Simulation summary

PBEsol run on chalcostibite CuS2Sb (space group Pnma, #62), (100) biaxial strain, ε = +1.2% (remark: without LO-TO splitting) finished: highest Γ-point phonon frequency = 332 cm⁻¹; vs experiment: CuS2Sb (chalcostibite, Pnma): highest zone-centre phonon = 335 cm⁻¹ (film, Raman)
rVV10 run on CuSiO3 (space group Pmma), +3% uniaxial strain along [010] (remark: not the ground state; without LO-TO splitting) finished: highest Γ-point phonon frequency = 1018 cm⁻¹